Computed values

Compound & Space group & Case & Method & Remark & Result & measured \\
\hline
LaFeS$_{3}$ & Pm-3m & - & GGA-PBEsol & - & electronic DOS in a window of about ±0.2 eV centered on the Fermi energy 0.788 states/eV per atom; DOS spin polarization near E$_{F}$ -70.66 %; largest local spin magnetic moment μ$_{spin}$ 2.215 μB & - \\
β-GaS & P63/mmc & +1.5% biaxial strain in the (0001) plane & LDA (VWN) & - & calculated smallest direct gap 1.057 eV & unstrained GaS (P63/mmc): smallest direct gap = 3.05 eV \\
NiSi2 & Fm-3m & -0.75% biaxial strain in the (001) plane & MACE-MPA-0 (machine-learned potential) & without LO-TO splitting & highest-frequency Γ mode without LO–TO splitting 277 cm-1 & - \\
Hf$_{3}$Al$_{3}$C$_{5}$ & P6$_{3}$/mmc & ε$_{biax}$ = +1% in the (0001) plane & GGA-PBE & - & perpendicular strain ε$_{⊥}$ along the (0001) normal -0.499 % & - \\